DFT results

Crystal, Symmetry, System, Functional, Remark, Result, experiment
PbSnAs2, R3m, -, PBE+D3(BJ), -, energy of formation 0.1 eV/atom, -
ordered Sc0.5In0.5N, P4/mmm, -, MACE-MPA-0 (machine-learned potential), -, volume 12 Å³/atom, -
ordered Sn0.25Ge0.25Si0.5O2, Pm, at 7.5 GPa, GGA-PBE, -, mean electron mass 0.34 m_e, -
GaS, -, "sheet, on the lattice of GaSe", r²SCAN+D3(BJ), -, electron affinity 4.3 eV, -
Ba2SnTaO6, P4/mmm, -, MACE-MPA-0 (machine-learned potential), -, bulk modulus 99 GPa, -
Zn2SeTe, P3m1, +1.5% biaxial strain in the (11-20) plane, HSE06@PBE, -, theoretical smallest direct gap 1.051 eV, "unstrained ZnSe0.5Te0.5 (alloy, F-43m): band gap = 2.12 eV"
MgIr2Ge, Fm-3m, -, WC, -, density of states within about 0.2 eV of the Fermi level 0.317 states/eV per atom; mean Fermi velocity 3.129 10⁵ m/s, -
SbTe4, P4/mcc, fixed NbTe4 cell, DFT-LDA, -, lowest optical phonon at the zone centre (negative if imaginary) -28.62 cm⁻¹, -
Sb2SeTe2, -, sheet, HSE06@PBE, doubtful, ionization energy 5.2 eV, -
NiCo2AgAl2, P-4m2, fixed NiCo2CuAl2 cell, GGA-PBEsol, -, mean distance to the nearest neighbour 2.355 Å; mean distance from the Ag site to its 10 nearest neighbours 2.452 Å, -
SnSi4C5, P3m1, -, MACE-MPA-0 (machine-learned potential), -, lowest optical phonon at the zone centre (negative if imaginary) 91.76 cm⁻¹, -
ordered MnSe0.5Te0.5, C222, -, HSEsol, -, net moment 0.0 μB/atom, -
ordered Zr0.5Ti0.5S2, P-3m1, -, r²SCAN+D3(BJ)-ATM, -, bulk modulus 38 GPa, -
ordered NiSe0.5S0.5, P-6m2, -, PET-OMat-S (machine-learned potential), -, bulk modulus 119 GPa, -
Sr2Mn3Au6, C2/c, -, GGA-PBE, -, largest spin moment on one atom 3.690 μB, -
Si3C5, P-43m, ε_biax = -0.75% in the (001) plane, GFN1-xTB (tight binding), -, lowest optical phonon at the zone centre (negative if imaginary) 354.4 cm⁻¹, -
zinc-blende NbN, F-43m, -, revPBE, -, density of states within about 0.2 eV of the Fermi level 0.727 states/eV per atom; mean Fermi velocity 3.597 10⁵ m/s; energy relative to the wurtzite structure 40.94 meV/atom, -
CoZn, P-6m2, +1.5% biaxial strain in the (0001) plane, r²SCAN, -, net moment 0.9 μB/atom, -
In3AsSb2, Imm2, -, GGA-PBEsol, -, volume 32 Å³/atom, -
Pb3CdSn2Te6, Amm2, -, GGA-PBE, doubtful, density of states within about 0.4 eV of the Fermi level 0.108 states/eV per atom, -
AlIn3P4, P-43m, -, HSE06@PBE, -, theoretical band gap 2.0 eV, "AlIn3P4 (alloy, P63mc): band gap = 2.05 eV (nanostructure, 300 K, cathodoluminescence)"
theta-Al2O3, -, "+1.6% (001) biaxial strain, out-of-plane dimension fixed", CHGNet 0.3.0 (machine-learned potential), -, "energy relative to the unstrained cell 5.494 meV/atom; mean in-plane stress, positive in tension 5.790 GPa", -
Sn2CO6, C222, -, DFT-LDA, doubtful, hole mass (harmonic mean over directions) 3.515 m_e, -
AgAu2, Cmcm, -, PET-MAD-S 1.6 (machine-learned potential), -, volume 18 Å³/atom, -
SnSi5, P3m1, -, GGA-PBE, -, energy of formation 0.1 eV/atom, -
ordered Cs0.5Li0.5PbCl3, P4/mmm, at 4.5 GPa, GGA-PBE, -, lattice constant a 5.340 Å; lattice constant c 10.97 Å; density 4.073 g/cm³; mean distance to the nearest neighbour 2.890 Å; shortest distance from Pb to its first shell of neighbours 2.667 Å; longest distance from Pb to its first shell of neighbours 2.816 Å, -
Hg2CrO4, C2/c, fixed Hg2MoO4 cell, rev-vdW-DF2, -, theoretical smallest direct gap 0.746 eV, -
ordered Sn0.25Si0.75C, P3m1, -, GW (G₀W₀@PBE), -, theoretical smallest direct gap 3.375 eV, -
HfNb3Si4, Pm, +2.4% uniaxial strain along [100], PET-OMat-S (machine-learned potential), -, "energy relative to the unstrained cell 7.441 meV/atom; uniaxial stress, positive in tension 5.976 GPa", -
LiAg, Pm-3m, fixed LiIn cell, GGA-PBEsol, without LO-TO splitting, top optical phonon 247 cm-1, -
La2Ni2GaAs, Imm2, -, optB88-vdW, -, energy of formation -0.8 eV/atom, -
ordered Sn0.75Si0.25C, P-43m, -, HSE06@PBE, -, theoretical smallest direct gap 2.406 eV, -